Calculations on C1 Ru4 Si3 [R3] with MACE-MPA-0 (machine-learned potential) yield a bulk modulus of 158 GPa. Measurements on As2 Cu1 Er1 (P4/nmm) find a volume of 18.30 Å³/atom (293 K, diffraction). Calculations on As2 Cu1 Er1 [P4/nmm] with DFT (PBE) (remark: not the ground state) yield a mean atomic volume of 18.9 Å³ per atom. With PET-OMAD-S+D3(BJ) (machine-learned potential), we obtain for S3 Se1 W2 [Pmm2] (+2% uniaxial strain along [001], other dimensions held) a total energy per atom referenced to zero strain of 4.973 meV/atom and a uniaxial stress (tension positive) of 4.634 GPa. With DFT (PBEsol), we obtain for O3 Sc2 [P-3m1] an average electron effective mass of 0.92 mₑ. Calculations on P1 Se1 [P-3m1] (+0.75% uniaxial strain along [11-20]) with PBE+D3(BJ) yield an average Poisson strain of -0.276 %. With DFT (PBE), we obtain for Au1 Hg1 Na1 [P-6m2] a formation enthalpy of -0.25 eV atom⁻¹. Calculations on Ag1 Ga2 Li1 S4 [I-42m] (+2.4% biaxial strain in the (001) plane, other dimensions held) with DFT (PBEsol) (remark: doubtful: the differences between the cells may be largely numerical noise or rounding) yield an average electron effective mass of 0.22 mₑ. Calculations on Cu2 In1 O4 Sc1 [P-3m1] with MACE-MPA-0 (machine-learned potential) yield a G_H of 36.16 GPa, an E_Hill of 98.80 GPa, an elastic constant C11 of 175.5 GPa, an elastic constant C12 of 71.13 GPa, an elastic constant C13 of 86.01 GPa and an elastic constant C33 of 316.1 GPa.